DFT results

MgSnF6 (space group P312) / PBEsol+D3(BJ) / volume per atom 12.3 A^3/atom
Sc₅Co₄Pd (space group P4/mmm) / N12 / volume per atom 15.1 A^3/atom
Cu4Cl2IBr (space group I-4) / HSE06 / volume per atom 23.0 A^3/atom
C₂H₁₂In₂N₂ (space group P2₁/c) / r2SCAN+D4+SOC / volume per atom 10.8 A^3/atom
wolframite InTaO4 (space group P2/c), -1% biaxial strain in the (010) plane / GGA-PBEsol / volume per atom 12.0 A^3/atom [observed: unstrained InTaO4 (P2/c): volume = 11.98 Å³/atom (diffraction)]
rock-salt scandium(III) nitride (space group Fm3̄m) / GGA-PBEsol / volume per atom 11.1 A^3/atom [observed: volume = 10.94 Å³/atom (diffraction)]
Y₄Pt₃Ga (space group Pmm2), biaxially strained by -1% in the (001) plane / GGA-PBEsol / volume per atom 21.6 A^3/atom
AlNbC₂ (space group P4/mmm) / GGA-PBEsol / volume per atom 10.4 A^3/atom
NpBr₃ (neptunium(III) bromide) (space group P6₃/m) / LDA+U / volume per atom 28.2 A^3/atom [observed: volume = 29.73 Å³/atom (diffraction)]
In3Al2N2P3 (space group R3m) / PET-MAD-S 1.6 (machine-learned potential) / volume per atom 19.2 A^3/atom
chalcopyrite CuInS2 (space group I-42d), at 6 GPa / GGA-PBEsol / volume per atom 19.5 A^3/atom [observed: CuInS2 (I-42d) at ambient pressure: volume = 21.04 Å³/atom (diffraction)]
BaAgAsO4 (space group P-42c) / GGA-PBEsol / volume per atom 20.7 A^3/atom